Computed values

- H2N–Si–NH–Si(O)(O)–CH3 surface dimer under −1% strain: Quantum ESPRESSO (PBE, equivalent core) O 1s CLS 0.00 eV, right-atom Si 2p core level shift 3.40 eV
- Zn-doped (10^19.6 cm⁻³) GaAs alloyed with 40% GaP and grown at 600 °C with an anion share of 0.7: HSE (33% exact exchange) with charged-cell correction acceptor ionization energy E_A 0.0331 eV
- IF5 (iodine pentafluoride) in Cm, monoclinic: vdW-DF-cx mass density 3.51 g/cm3, energy relative to competing phases 14 meV atom⁻¹ [experiment: IF5 (C2/c): density = 3.678 g/cm³ (273.15 K)]
- Hf3Mo2C4(31-2) in C2/m, monoclinic: DFT-r2SCAN nitrogen adsorption energy E_ads using this trial's XC functional -1.84 eV
- BiO(NO3) (bismuthyl nitrate) in Pcca, orthorhombic: r²SCAN+rVV10 E_form -0.81 eV/atom
- H/Si1Ge1/H stack (strain +1%, 6e12 electrons/cm²): our DFT code (LDA, rigid bands) Stark shift of E_g -18 meV, gate electrode voltage 1.20 V, capacitance equivalent thickness 2.10 nm
- LaLuO3 (lanthanum lutetium oxide) in R3c, rhombohedral, (11-20) surface plane: DFT-r2SCAN (remark: perhaps lowered by a distortion) γ_surf 1.12 J/m²
- K3GaV2O8 in P-3m1, trigonal: DFT-r2SCAN mass density 3.45 g/cm3, energy relative to competing phases 7 meV atom⁻¹, cohesive energy E_c 5.10 eV/atom
- B2 LiMg(100): r²SCAN+rVV10 γ_surf 0.75 J/m²
- pyrite-type rhodium ditelluride: DFT-r2SCAN cell volume per atom 22.9 Å³/atom [experiment: volume = 22.27 Å³/atom (diffraction)]
- Ac3SbSe3 in C2, monoclinic: r²SCAN+rVV10 calculated band gap E_g 0.90 eV
- anatase-type tantalum oxynitride: DFT-r2SCAN magnetization M 0.00 μ_B/atom
- ordered Hf0.5Zr0.5O2 in P-4m2, tetragonal: DFT-r2SCAN hole self-trapping energy 0.71 eV, separation between the STH level and the top of the valence band 2.46 eV
- MgCuGa in Imma: DFT-r2SCAN E_form -0.21 eV/atom
- Ca2Pt3O8 in R-3m: DFT-r2SCAN cell volume per atom 13.2 Å³/atom [experiment: volume = 13.13 Å³/atom (diffraction)]
- BaLaYMgPo5 in Cmc21, orthorhombic: DFT-HSE06 calculated band gap E_g 1.14 eV
- La2Ni2In in Cmmm, orthorhombic: DFT-r2SCAN cell volume per atom 23.1 Å³/atom
- ZrGa(112) in I41/amd, tetragonal: DFT-r2SCAN γ_surf 1.69 J/m²
- WS3Cl in P-1, triclinic: r²SCAN+D4 mass density 5.01 g/cm3, energy relative to competing phases 165 meV atom⁻¹
- Er2Cu4P5(116) in I4/mmm, tetragonal: RPBE ΔE‡(NH3* dissociation, RPBE) 1.19 eV, RPBE activation energy for NH3 dissociation from the gas phase 0.34 eV, RPBE energy of NH3 fragments coadsorbed on neighboring sites -0.28 eV, DFT-RPBE transition state energy for dissociative chemisorption of NH3 0.34 eV, DFT-RPBE adsorption energy E_ad of molecularly adsorbed NH3 -0.86 eV
- Cs2Cu(SH)S in C2/m, monoclinic: r²SCAN+rVV10 magnetization M 0.00 μ_B/atom
- Nb3B3C(131) in Cmcm, orthorhombic: DFT-r2SCAN γ_surf 2.30 J/m²
- TiN electrode on the HfO2/SiO2 bilayer (2.1 nm/0.5 nm) with 1 aluminum and 2 zirconium atoms at the cap plane, 3 O-plane and 4 contact-plane sites unoccupied, and 1 carbon atom(s) at the second plane: our DFT code (PBE) threshold voltage 0.465 V, decimal logarithm of the gate-oxide leakage current density -4.92 A/cm², 2D carrier density in the channel 3.86 10¹²/cm², effective workfunction 4.66 eV, ideal work of adhesion 8.88 J/m²
- Zn(OH)2 in P-3m1: r²SCAN+rVV10 E_form -1.29 eV/atom [experiment: Zn(OH)2 (beta): formation enthalpy = -641.91 kJ/mol (298 K)]